## Cu3TaS2Te2 in Cmm2, -1.5% [010] uniaxial strain
PET-MAD-S 1.6 (machine-learned potential) results
volume per atom: 23.4 Å3/atom

## Zn2Mg2SeTe3 in R3m
r2SCAN meta-GGA results
mass density: 4.541 g cm⁻³
nearest-neighbor distance averaged over all atoms: 2.622 angstrom
unit-cell parameter a: 4.353 angstrom
cell length c: 42.86 angstrom
average nearest-neighbor distance at the 4-coordinate Zn site: 2.635 angstrom

## YBr3 in C2/m
HSE06+D3 results
mean separation ⟨d⟩ between yttrium and its 6 closest neighbors: 2.795 angstrom

## TiSnO4 in I41md
DFT (PBEsol) results
volume per atom: 11.3 Å3/atom

## Sc2InAlN4 in Cmmm, biaxial ε_∥ = -1%, (100) plane
DFT-LDA results
volume per atom: 10.5 Å3/atom

## CsK3H4 in I4/mmm, biaxial ε_∥ = +2.4%, (001) plane
DFT (PBEsol) results
static dielectric constant ε_0: 16.2

## Si4CGe3 in P-4m2
HSE06 hybrid DFT results
lowest q = 0 optical phonon frequency ν_opt (minus sign if imaginary): 88.92 cm-1

## Ga5Sc3N8 in P3m1
DFT (PBEsol) results
hole effective mass (harmonic mean over directions): 0.651 m_e

## Pb3GeSe4 in P4/mmm
r2SCAN meta-GGA results
volume per atom: 27.9 Å3/atom

## wurtzite BeO, +2% biaxial strain in (10-10), no Poisson relaxation
MN12-SX results
calculated E_g (direct): 9.136 eV
observed: unstrained BeO (wurtzite, P63mc): band gap = 10.6 eV

## Si3C in P-3m1, +2% [11-20] uniaxial strain
DFT (PBEsol) results
lowest q = 0 optical phonon frequency ν_opt (minus sign if imaginary): 89.73 cm-1

## Mg2PbHgTe4 in P3m1
SevenNet-0+D3(BJ) (machine-learned potential) results
volume per atom: 36.4 Å3/atom

## Ti2Pt2NiCuAl2 in P-4m2, under 5 GPa
r2SCAN meta-GGA results
volume per atom: 13.7 Å3/atom

## GeTiO4 in Cc, biaxial ε_∥ = +2%, (100) plane
r2SCAN meta-GGA results
remark: doubtful: the cells may differ in a second way, such as a distortion that only some of them made, so their differences needn't come from the stated change
lowest q = 0 optical phonon frequency ν_opt (minus sign if imaginary): 12.11 cm-1

## TaNi6Ga in P-6m2
r2SCAN meta-GGA results
basal-plane ρ_e-ph at 300 K: 54.72 μΩ·cm
c-axis resistivity due to electron-phonon scattering at 300 K: 19.51 μΩ·cm
λ_ep: 0.202
electron MFP at 300 K: 8.085 nm

## HgCd3Se2Te2 in Amm2
r2SCAN meta-GGA results
hole effective mass (harmonic mean over directions): 0.129 m_e